{"formula": "trigonal palladium thiophosphate", "sg": "P-3m1", "xc": "r²SCAN+D3", "a-axis lattice constant [Å]": 6.879, "c [Å]": 7.227, "lab value": "a = 6.836, c = 7.239 Å (trigonal, single crystal)"}
{"formula": "monoclinic Re4Si7", "sg": "Cm", "xc": "DFT (PBE)", "V/N [A^3/atom]": 14}
{"formula": "monoclinic Cu6Sn5", "xc": "hybrid DFT (HSE06)", "G_iso [GPa]": 42.6, "isotropic Young's modulus [GPa]": 109, "polycrystalline Poisson's ratio ν": 0.284, "elastic constant C11 [GPa]": 150, "elastic constant C12 [GPa]": 55.1, "elastic constant C13 [GPa]": 50.1, "lab value": "shear modulus = 32.68 GPa (293 K, from Young's modulus and Poisson's ratio measured in compression), Young's modulus = 112.3 GPa (η, monoclinic), Poisson's ratio = 0.31 (ultrasonic pulse-echo)"}
{"formula": "orthorhombic Ba2GdInTe5", "sg": "Cmc21", "xc": "rev-vdW-DF2", "V/N [A^3/atom]": 36, "lab value": "volume = 35.32 Å³/atom (153 K, diffraction)"}
{"formula": "ceria (cerium(IV) oxide)", "sg": "Fm-3m", "xc": "BLYP", "high-frequency dielectric constant": 7.97, "lab value": "electronic permittivity = 5.31 (single crystal, transmissivity and reflectivity)"}
{"formula": "tetragonal Ru2Ge3", "case": "structure relaxed at the r²SCAN level", "xc": "LC-ωPBE", "calculated direct gap Eg^dir [eV]": 4.71, "lab value": "band gap = 0.34 eV (tetragonal high-temperature phase, high-temperature phase, gap derived from resistivity, resistivity vs temperature)"}
{"formula": "GGG garnet", "xc": "DFT (PBEsol)", "elastic constant C33 [GPa]": 269, "elastic constant C44 [GPa]": 83.1, "elastic constant C66 [GPa]": 83.1, "lab value": "C44 = 90.3 GPa (garnet, single crystal, 293 K)"}
{"formula": "chalcopyrite AgGaS2", "sg": "I-42d", "xc": "DFT-LDA", "highest Γ-point phonon frequency including LO-TO splitting [cm-1]": 390}
{"formula": "monoclinic Pb7O4(BO3)Br3", "sg": "C2/c", "xc": "RPBE", "remark": "it relaxed far from the starting structure", "V/N [A^3/atom]": 26, "lab value": "volume = 21.17 Å³/atom (293 K, diffraction)"}
{"formula": "orthorhombic perovskite thulium orthoferrite", "case": "structure relaxed with r2SCAN+D4", "xc": "hybrid DFT (HSE06)", "remark": "on the structure from r²SCAN+D4", "high-frequency dielectric constant": 4.94}
{"formula": "spinel CuRh2S4", "sg": "Fd-3m", "xc": "LAK", "speed of sound for longitudinal waves [km s⁻¹]": 5.27, "shear sound velocity [km s⁻¹]": 2.47, "Debye temperature θD [K]": 316}
{"formula": "cubic ferrous oxide", "sg": "Fm-3m", "case": "geometry optimized at the r²SCAN+U level", "xc": "G0W0@HSE06", "calculated direct gap Eg^dir [eV]": 2.82}
{"formula": "triclinic dipotassium dimolybdate", "sg": "P-1", "xc": "PBE+U", "heat of formation [eV atom⁻¹]": -2.1}
{"formula": "Ga4SnS7", "sg": "Pc", "case": "on the r2SCAN structure", "xc": "PBE0", "calculated bandgap [eV]": 3.9, "lab value": "band gap = 3.1 eV"}
{"formula": "CrB-type nickel monoboride", "xc": "vdW-DF3-opt2", "heat of formation [eV atom⁻¹]": -0.2, "lab value": "formation enthalpy = -46 kJ/mol, or -0.2384 eV/atom (quoted from thermochemical reference data)"}
{"formula": "D03 Fe3Ga", "sg": "Fm-3m", "xc": "PBE0", "V/N [A^3/atom]": 13, "lab value": "Fe3Ga (Pm-3m): volume = 12.67 Å³/atom (diffraction)"}
{"formula": "tetragonal trimanganese tetroxide", "sg": "I41/amd", "xc": "B3LYP", "calculated bandgap [eV]": 3.2}
{"formula": "Bi12TiO20", "sg": "I23", "xc": "r²SCANh", "calculated bandgap [eV]": 3.6, "lab value": "optical gap = 2.9 eV (sillenite, approximate absorption edge)"}
{"formula": "rock-salt strontia", "sg": "Fm-3m", "xc": "revPBE+D3", "remark": "without LO-TO splitting", "highest Γ-point phonon frequency [cm-1]": 206, "lab value": "highest zone-centre phonon = 227 cm⁻¹ (infrared dielectric response)"}
{"formula": "L12 scandium trialuminide", "sg": "Pm-3m", "xc": "PET-OMat (a learned potential that was trained on PBE), at its own relaxed structure and not DFT's", "V/N [A^3/atom]": 17}
{"formula": "hexagonal Nd3Ni13B2", "sg": "P6/mmm", "xc": "revPBE", "heat of formation [eV atom⁻¹]": -0.4}
{"formula": "Co2Si", "sg": "Pnma", "xc": "DFT-LDA", "a-axis lattice constant [Å]": 4.763, "lattice parameter b [Å]": 3.635, "c [Å]": 6.914, "lab value": "a = 4.906, b = 3.729, c = 7.09 Å (powder, Guinier X-ray diffraction, on the paper's own axes)"}
{"formula": "cubic GdPd3", "sg": "Pm-3m", "xc": "r²SCAN+rVV10", "cohesive energy (Ec) [eV atom⁻¹]": 5.26}
{"formula": "spinel cadmium dichromium tetraoxide", "xc": "MS2", "remark": "in its own antiferromagnetic order", "total magnetic moment per atom [μB/atom]": 0.0}
{"formula": "L21 Pd2MnSn", "xc": "BEEF-vdW", "heat of formation [eV atom⁻¹]": -0.4}
{"formula": "DyFeO3", "sg": "Pnma", "case": "on the r2SCAN+rVV10 structure", "xc": "hybrid DFT (HSE06)", "remark": "on the structure from r²SCAN+rVV10, of the electrons alone, at long wavelengths", "index of refraction (n)": 2.23, "Δn": 0.0510, "lab value": "size of the birefringence = 0.034 (orthorhombic perovskite, at 633 nm)"}
{"formula": "hexagonal MnPtGa", "xc": "r²SCAN+rVV10", "V/N [A^3/atom]": 15, "lab value": "volume = 15.08 Å³/atom (diffraction)"}
{"formula": "orthorhombic Cs2HgSn3Se8", "sg": "P212121", "case": "r2SCAN+rVV10 optimized structure", "xc": "HSE06 with spin-orbit coupling", "calculated bandgap [eV]": 1.8, "lab value": "band gap = 1.96 eV (orthorhombic)"}
{"formula": "cubic dysprosium(III) oxide", "xc": "hybrid DFT (HSE06)", "a-axis lattice constant [Å]": 10.595, "lab value": "a = 10.667 Å (cubic C-type (bixbyite))"}
{"formula": "SrGeO3", "sg": "Pm-3m", "xc": "DFT (r2SCAN)", "elastic constant C66 [GPa]": 159}
{"formula": "wittichenite BiCu3S3", "xc": "vdW-DF2", "remark": "it relaxed far from the starting structure", "a-axis lattice constant [Å]": 7.274, "lattice parameter b [Å]": 8.509, "c [Å]": 10.395, "lab value": "a = 6.706 Å (300 K, powder XRD, on the paper's own axes)"}
{"formula": "trippkeite (copper(II) metaarsenite)", "xc": "PBE+D3", "spin contribution to the Cu magnetic moment [Bohr magnetons]": 0.62}